DFT results

crystal & space group & system & functional & remark & result & experiment \\
\hline
Ba$_4$GeP$_4$ & P$\bar{4}$3n, cubic & - & r2SCAN & - & mass density 4.34 g/cm³; formation energy ΔE$_{cp}$ relative to the most competing phases -7 meV/atom; cohesive energy per atom 3.98 eV/atom & - \\
fcc Ag & - & - & r²SCAN+rVV10 & - & mass density 10.58 g/cm³; formation energy ΔE$_{cp}$ relative to the most competing phases 2 meV/atom; cohesive energy per atom 3.17 eV/atom; density of states at the Fermi level 0.25 per eV per atom & density 10.5 g/cm³ (cubic close-packed), cohesive energy 2.95 eV per atom (0 K) \\
Ga$_4$SnSb$_2$Te & I$\bar{4}$2m, tetragonal & - & HSE06 & - & calculated minimum direct band gap 0.79 eV; calculated SOC-corrected band gap 0.57 eV & - \\
monoclinic La5AuTe4 & C2/m & - & r²SCAN+rVV10 & - & shear modulus G 27 GPa; modulus of elasticity 69 GPa & - \\
UTa$_3$ & Fm$\bar{3}$m, cubic & - & r²SCAN+rVV10 & - & shear modulus G 70 GPa; modulus of elasticity 186 GPa & - \\
Sr$_2$La$_2$Sc$_2$O$_7$S & Cmmm, orthorhombic & - & r2SCAN & - & mass density 5.06 g/cm³; formation energy ΔE$_{cp}$ relative to the most competing phases 52 meV/atom; cohesive energy per atom 6.49 eV/atom & - \\
trigonal AgBe2AlO4 & P-3m1 & - & r²SCAN+rVV10 & - & shear modulus G 91 GPa; modulus of elasticity 238 GPa & - \\
Ta$_2$Te$_2$O$_{11}$ & P$\bar{1}$, triclinic & - & r2SCAN & - & volume per atom 12.7 Å^3/atom & - \\
Na$_4$Zn$_3$Se$_5$ & Pnma, orthorhombic & As atom occupying a Se lattice site & r²SCAN, against HSE06's band edges & - & donor depth below E$_c$ 2.00 eV; energy separation between the deepest defect level and the nearest band edge 1.03 eV; E$_A$ − E$_V$ 1.03 eV; classical carrier capture barrier ΔE$_b$ 0.33 eV & - \\
CuScTi$_9$O$_{20}$ & C2/m, monoclinic & - & r2SCAN & - & bulk modulus B 179 GPa & - \\
HgIn$_2$Se$_4$ & Fd$\bar{3}$m, cubic & - & the study of doping limits (r²SCAN+rVV10, against HSE06's band edges) & - & p-type dopability limit above the valence band edge 0.78 eV; n-type doping limit below the CBM -1.12 eV & - \\
Cr$_2$Te$_4$O$_{11}$ & P2$_1$/c, monoclinic & - & r2SCAN & - & volume per atom 15.1 Å^3/atom & volume 14.93 Å³/atom (diffraction) \\
ZnAs2O4 & P42/mbc & - & HSE06 & - & calculated bandgap energy 4.20 eV & - \\
SrNi7Al8 & R3m & - & r2SCAN & - & net magnetic moment μ 0.00 μB/atom & - \\
CuHgBe$_2$InTe$_5$ & P2$_1$, monoclinic & H interstitial & the study of a defect (r²SCAN, against HSE06's band edges) & - & E$_{form}$ (mid-gap Fermi level, growth conditions favoring the defect) 1.75 eV & - \\
Nb$_4$AlC$_3$ MAX phase & - & - & r2SCAN & - & bulk modulus B 226 GPa & - \\
Ca2C & P42/mnm & - & r2SCAN & - & net magnetic moment μ 0.00 μB/atom & - \\
Ba2Sc8Mg3Ir5 & I4/mmm & - & r2SCAN & - & mass density 6.74 g/cm³; formation energy ΔE$_{cp}$ relative to the most competing phases 101 meV/atom; cohesive energy per atom 4.88 eV/atom; density of states at the Fermi level 0.64 per eV per atom & - \\
Mo$_6$Ni$_{16}$Si$_7$ & Fm$\bar{3}$m, cubic & - & r2SCAN & - & bulk modulus B 238 GPa & - \\
BaAg$_2$Se$_2$ & I4/mmm, tetragonal & - & HSE06 & - & calculated minimum direct band gap 1.71 eV & - \\
Ca$_2$P$_2$Se$_6$ & R$\bar{3}$, rhombohedral & Si atom occupying a P lattice site & r²SCAN+rVV10, against HSE06's band edges & relaxed again to a c axis 10% shorter than its try's & donor depth below E$_c$ 3.16 eV; depth of the impurity acceptor level above the top of the valence band 0.73 eV; energy separation between the deepest defect level and the nearest band edge 0.73 eV & - \\
MnFe$_3$Al$_4$ & I4/mmm, tetragonal & - & r2SCAN & - & mass density 5.35 g/cm³; formation energy ΔE$_{cp}$ relative to the most competing phases 61 meV/atom; cohesive energy per atom 4.15 eV/atom; density of states at the Fermi level 0.45 per eV per atom & - \\
CuO$_2$ & Pbca, orthorhombic & - & r²SCAN+U+rVV10 & - & volume per atom 9.6 Å^3/atom & CuO2 (Fmmm): volume 18.93 Å³/atom (diffraction) \\
TlAgMgHgS$_4$ & I$\bar{4}$, tetragonal & - & r2SCAN & - & mass density 5.54 g/cm³; formation energy ΔE$_{cp}$ relative to the most competing phases 30 meV/atom; cohesive energy per atom 2.93 eV/atom & - \\
In$_2$AlBAs$_4$ & I$\bar{4}$, tetragonal & (100) facet & r2SCAN & - & surface formation energy 0.91 J m⁻² & - \\
K$_8$H$_3$O & R$\bar{3}$m, rhombohedral & - & r²SCAN+rVV10 & - & ΔH$_f$ -0.42 eV/atom & - \\
KLi$_9$Ba$_{17}$Sc$_9$Ge$_{12}$Si$_6$ & Pmm2, orthorhombic & (001) facet & r²SCAN+rVV10 & - & surface formation energy 0.39 J m⁻² & - \\
Fe$_5$Pd$_3$ & P$\bar{1}$, triclinic & - & r2SCAN & - & mass density 9.34 g/cm³; cohesive energy per atom 4.51 eV/atom; density of states at the Fermi level 0.548 per eV per atom & - \\
Sc$_7$GeS$_5$ & Cmcm, orthorhombic & - & r²SCAN+rVV10 & - & shear modulus G 56 GPa; modulus of elasticity 142 GPa & - \\
GdZr2N3 & P-3m1 & - & r2SCAN & - & bulk modulus B 226 GPa & - \\
Lu$_2$VN$_2$S$_2$ & I4$_1$/acd, tetragonal & - & r2SCAN & the magnetic order is undecided & max. atomic moment 0.80 μ_B; volume magnetization μ$_{0M}$ 0.11 T; unsigned degree of spin polarisation at E$_F$ 99 %; min(E$_{non}$-FM) − E$_{FM}$ 0.0 meV per magnetic atom & - \\
GeTeO$_5$ & P2$_1$/c, monoclinic & carriers: electrons & HSE06 with spin-orbit coupling where it matters, over all directions & - & m$_e$* 0.31 m_0 & - \\